First-principles data

compound & space group & method & computed E$_{gap}$ [eV] & lab value \\
\hline
Ca3SnN & Pm-3m & PBE & 0.00 & - \\
GaAlTe2 & P-6m2 & HSE06 & 1.26 & - \\
CoNiB & #127 & r2SCAN & 0.00 & - \\
Cu2ZnGeSe4 & Pmn21 & r2SCAN & 0.21 & Cu2ZnGeSe4 (I-4): band gap 1.38 eV (powder, diffuse reflectance) \\